{"formula": "Cr4Al2SiC", "sg": "P-6m2", "case": "at a pressure of 6 GPa", "xc": "MACE-MPA-0 (machine-learned potential)", "average volume per atom [Å^3/atom]": 11.5}
{"formula": "Cs2NaNbOF5", "sg": "I4mm", "case": "uniaxially strained by -1% along [110]", "xc": "PBEsol", "average volume per atom [Å^3/atom]": 16.8}
{"formula": "In2GaP2As", "sg": "I4mm", "xc": "r2SCAN", "average volume per atom [Å^3/atom]": 20.3}
{"formula": "HfN", "sg": "P-62m", "experiment": "HfN (Fm-3m): volume 11.53 Å³/atom (diffraction)", "xc": "AM05", "average volume per atom [Å^3/atom]": 12.5}